Computed values

crystal  symmetry  case  expt.  functional  result
MoCo  P4/mmm  -  -  RPBE  D(E) averaged from about 0.2 eV below to about 0.2 eV above E_F 0.874 states/eV per atom; spin polarization near the Fermi level -32.58 %; maximum spin magnetic moment on a single atom 1.880 μB
RuRhAl2  P2/m  ordered variant in P4/mmm  -  SevenNet-l3i5 (machine-learned potential)  mean atomic volume 13.4 Å³/atom
CuGaS2  P4/mmm  [001] axis strained uniaxially by -0.8%  -  PBE+D3(BJ)  D(E) averaged from about 0.2 eV below to about 0.2 eV above E_F 0.370 states/eV per atom; average Fermi velocity 7.027 10⁵ m/s; strain-induced change in total energy 0.557 meV/atom; uniaxial tensile stress (negative in compression) -1.622 GPa
Sn2Ge5Si  Pm  [100] axis strained uniaxially by +3%  -  PBE+D3(BJ)  strain-induced change in total energy 6.081 meV/atom; uniaxial tensile stress (negative in compression) 2.611 GPa
Rb2SBr3I3  R3m  +4.5% [0001]/[1-100] shear strain  -  PET-OMat-S+D3(BJ) (machine-learned potential)  strain-induced change in total energy 1.369 meV/atom; shear component of the stress tensor 0.298 GPa
PbGa2H2  P-3m1  -  -  GGA-PBE  D(E) averaged from about 0.2 eV below to about 0.2 eV above E_F 0.162 states/eV per atom
HfSnO4  Cmmm  (001) plane strained biaxially by +1%  -  GGA-PBE  lattice parameter a 6.915 Å; length of lattice vector b 6.966 Å; c lattice constant 3.203 Å; crystallographic density D_x 7.773 g cm⁻³; average distance from each atom to its closest neighbor 2.094 Å; shortest O–neighbor distance in the first coordination shell 2.086 Å
WTiO4  Cmmm  +2.25% uniaxial strain along [001], other dimensions held  -  GGA-PBE  D(E_F) 0.687 states/eV per atom; strain-induced change in total energy 6.175 meV/atom; uniaxial tensile stress (negative in compression) 7.697 GPa
PbAlSiH  P3m1  -  -  rVV10  D(E_F) 0.132 states/eV per atom
CoNiAu2Sn4  P2/m  +1% biaxial strain in the (100) plane  -  GGA-PBEsol  D(E) averaged from about 0.2 eV below to about 0.2 eV above E_F 0.489 states/eV per atom; strain-induced change in total energy 2.238 meV/atom; average in-plane stress (σ_xx + σ_yy)/2 (tensile > 0) 1.908 GPa
Mo4S4SeTe3  P3m1  +3% [11-20]/[1-100] shear strain  -  MACE-MPA-0+D3(BJ) (machine-learned potential)  strain-induced change in total energy 4.025 meV/atom; shear component of the stress tensor 2.121 GPa
In3Ag5O4  C2/m  under 3 GPa  -  r²SCAN  D(E) averaged from about 0.4 eV below to about 0.4 eV above E_F 0.265 states/eV per atom
BaTiO2S  P4/mmm  under 5 GPa  -  PBE+U  theoretical minimum direct energy gap 1.153 eV
Fe3Co2  Fmmm  (100) plane strained biaxially by +2%  -  GGA-PBEsol  lattice parameter a 2.719 Å; length of lattice vector b 4.026 Å; c lattice constant 20.17 Å; crystallographic density D_x 8.587 g cm⁻³; average distance from each atom to its closest neighbor 2.422 Å; shortest Fe–neighbor distance in the first coordination shell 2.420 Å
Mn2BiCl  P-6m2  -  -  PBE+rVV10L  theoretical minimum direct energy gap 0.271 eV
FePtNi3  I4mm  -  -  PET-OMat-S (machine-learned potential)  polycrystalline shear modulus in the Voigt-Reuss-Hill approximation 79.67 GPa; E_Hill 210.6 GPa; elastic stiffness coefficient c11 329.8 GPa; elastic stiffness coefficient c12 105.4 GPa; elastic stiffness coefficient c13 164.4 GPa; elastic stiffness coefficient c33 244.9 GPa
Hf2Zr3TaN6  P3m1  -  -  GGA-PBE  D(E) averaged from about 0.4 eV below to about 0.4 eV above E_F 0.292 states/eV per atom
TaRu  P4/mmm  -  density 14.83 g/cm³ (L1_0), a = 3.155, c = 3.206 Å (diffraction)  GGA-PBE  crystallographic density D_x 14.64 g cm⁻³; average distance from each atom to its closest neighbor 2.757 Å; lattice parameter a 3.056 Å; c lattice constant 3.425 Å; avg. NN distance at the Ta site (14 neighbors) 2.938 Å
SnGe3TeSe3  Pm  (001) plane strained biaxially by +0.8%  -  HSE06@PBE  theoretical VBM–CBM gap 1.13 eV
BaPbCrNbO6  F-43m  -  -  PBE+U  magnetization M 0.30 μB/atom
δ-MoN  P63mc  [0001] axis strained uniaxially by -3%  unstrained MoN (P63mc): volume 10.01 Å³/atom (diffraction)  PET-OMat-S (machine-learned potential)  mean atomic volume 10.0 Å³/atom
ZrTe2  -  sheet, +1% uniaxial strain along the shortest lattice vector  -  MS2  electron work function 5.01 eV
Sr2TiMnO6  Fm-3m  +2.4% biaxial strain in the (001) plane  -  r²SCAN  theoretical VBM–CBM gap 1.52 eV
TaWMo2Se8  P3m1  (0001) plane strained biaxially by -2%  -  PBE+D3(BJ)  mean atomic volume 19.5 Å³/atom